Within optB86b-vdW, tetragonal spinel ZnV2O4 is found to have a density of states N(E) averaged over approximately E_F ± 0.4 eV of 0.601 states/eV per atom and a maximum local spin moment of 1.536 μ_B. When it is measured, the ordered moment is 0.65 μB (for V, 1.8 K, neutron powder diffraction).
Within DFT (r2SCAN), Nb substituting for Ti in Heusler TiCo2Al [Fm-3m] (1 in 8) is found to have a density of states N(E) averaged over approximately E_F ± 0.4 eV of 0.345 states/eV per atom, a DOS spin polarization near E_F of 86.08 %, a total magnetization of the cell of 9 μ_B and a maximum local spin moment of 0.879 μ_B.
Y4O3 [Fmmm] was studied in optB88-vdW, where its density of states N(E) averaged over approximately E_F ± 0.4 eV equals 0.583 states/eV per atom.
Nb3WCo2 [P4/mmm] was studied in optB88-vdW, where its density of states N(E) averaged over approximately E_F ± 0.4 eV equals 0.974 states/eV per atom.
HfZr5P2As2 [Cm] was studied in r²SCAN+D3(BJ)+SOC, where its density of states N(E) averaged over approximately E_F ± 0.4 eV equals 0.542 states/eV per atom.
Within DFT (r2SCAN), Pt5NiGe3 [Cm] is found to have a density of states N(E) averaged over approximately E_F ± 0.4 eV of 0.263 states/eV per atom.
Within hybrid DFT (HSE06), RhCu2Al4 [Cmmm] is found to have a density of states N(E) averaged over approximately E_F ± 0.4 eV of 0.185 states/eV per atom.
Mg3Sc9O2 [P-3m1] was studied in r²SCAN+SOC, where its density of states N(E) averaged over approximately E_F ± 0.4 eV equals 0.891 states/eV per atom.
Within HSEsol, a neutral Cr vacancy in CrRh7 [Fm-3m] (32-atom cell) is found to have a density of states N(E) averaged over approximately E_F ± 0.4 eV of 0.781 states/eV per atom, a DOS spin polarization near E_F of 13.09 % and a maximum local spin moment of 3.238 μ_B.
ScCu4ZnAl2 [P4/mmm] was studied in HSE12s, where its density of states N(E) averaged over approximately E_F ± 0.4 eV equals 0.286 states/eV per atom.
Within hybrid DFT (HSE06), a neutral manganese vacancy in Nb5Mn [P4/mmm] (supercell of 24 atoms) is found to have a density of states N(E) averaged over approximately E_F ± 0.4 eV of 0.879 states/eV per atom.
A neutral Hf vacancy in HfTiMo2N2 [Pm] (24-atom cell) was studied in r²SCAN+SOC, where its density of states N(E) averaged over approximately E_F ± 0.4 eV equals 0.400 states/eV per atom.
A neutral titanium vacancy (next to 3 O) in Ti8CO4 [P-4m2] (supercell of 26 atoms) was studied in MS-PBEl, where its density of states N(E) averaged over approximately E_F ± 0.4 eV equals 0.603 states/eV per atom.
Within DFT (LDA), Ti3Mo2Si3C8 [P3m1] is found to have a density of states N(E) averaged over approximately E_F ± 0.4 eV of 0.355 states/eV per atom.
Within SG4, substitutional cobalt on the platinum site (next to 8 Al, 1 Cu, 4 Ni and 1 Pt) in Pt2Ni3CuAl6 [Cm] (on 1 of 6 sublattice sites) is found to have a density of states N(E) averaged over approximately E_F ± 0.4 eV of 0.354 states/eV per atom.
Within r²SCAN+SOC, neutral antisite aluminum on the iridium sublattice in IrRh4Al5 [P4/mmm] (supercell of 40 atoms) is found to have a density of states N(E) averaged over approximately E_F ± 0.4 eV of 0.322 states/eV per atom.
A neutral gallium vacancy in Ga2Al [P4/mmm] (supercell of 54 atoms) was studied in DFT (LDA), where its density of states N(E) averaged over approximately E_F ± 0.4 eV equals 0.386 states/eV per atom.
Substitutional bismuth on the antimony site (next to 1 Al and 3 In) in In3AlPSb3 [R3m] (doped with 8.33% bismuth) was studied in WC, where its density of states N(E) averaged over approximately E_F ± 0.4 eV equals 0.071 states/eV per atom.
Within hybrid DFT (HSE06), a neutral nitrogen interstitial in Sr2TiTaO6 [Fm-3m] (supercell of 30 atoms) is found to have a density of states N(E) averaged over approximately E_F ± 0.4 eV of 0.245 states/eV per atom.
La2CoCuC [P4/mmm] was studied in DFT-PBEsol, where its density of states N(E) averaged over approximately E_F ± 0.4 eV equals 0.620 states/eV per atom.
Within DFT (r2SCAN), Pb substituting for In in Ba2InReO6 [Fm-3m] (1 in 4) is found to have a density of states N(E) averaged over approximately E_F ± 0.4 eV of 0.262 states/eV per atom, a DOS spin polarization near E_F of 98.17 %, a total magnetization of the cell of 7.001 μ_B and a maximum local spin moment of 1.989 μ_B.
Substitutional chromium on the vanadium site (site 2 of 2) in V4InC2As [P-6m2] (on 1 of 16 sublattice sites) was studied in hybrid DFT (HSE06), where its density of states N(E) averaged over approximately E_F ± 0.4 eV equals 0.445 states/eV per atom.
Within hybrid DFT (HSE06), a neutral bismuth vacancy in Ti6PdBi [Pm-3] (supercell of 32 atoms) is found to have a density of states N(E) averaged over approximately E_F ± 0.4 eV of 0.786 states/eV per atom.
VCrMnGe [F-43m] was studied in DFT-PBEsol (remark: doubtful), where its density of states N(E) averaged over approximately E_F ± 0.4 eV equals 0.738 states/eV per atom, its DOS spin polarization near E_F equals -52.29 % and its maximum local spin moment equals 1.309 μ_B.
A neutral germanium vacancy in Sr2SnGe2 [P4/mbm] (supercell of 30 atoms) was studied in HISS, where its density of states N(E) averaged over approximately E_F ± 0.4 eV equals 0.339 states/eV per atom.
TaNbSn2S4Se4 [P-1] was studied in vdW-DF2, where its density of states N(E) averaged over approximately E_F ± 0.4 eV equals 0.366 states/eV per atom.
Within hybrid DFT (HSE06), a neutral Pt interstitial in ZrPt5As [P4/mmm] (28-atom cell) is found to have a density of states N(E) averaged over approximately E_F ± 0.4 eV of 0.293 states/eV per atom.
TiS2 [P-3m1] was studied in HSE06+D3(BJ), where its density of states N(E) averaged over approximately E_F ± 0.4 eV equals 0.031 states/eV per atom.
Within DFT (r2SCAN), InGa4P3NSb [Cm] is found to have a density of states N(E) averaged over approximately E_F ± 0.4 eV of 0.114 states/eV per atom.
Within DFT-PBEsol, a neutral silver vacancy in Pd2AgB [R3m] (supercell of 28 atoms) is found to have a density of states N(E) averaged over approximately E_F ± 0.4 eV of 0.270 states/eV per atom.
Within r²SCAN+rVV10, Sc2Zr3Co2 [P-1] is found to have a density of states N(E) averaged over approximately E_F ± 0.4 eV of 1.079 states/eV per atom.
Within DFT-PBEsol, a neutral calcium vacancy in CaLaRh2 [P4/mmm] (supercell of 32 atoms) is found to have a density of states N(E) averaged over approximately E_F ± 0.4 eV of 0.474 states/eV per atom.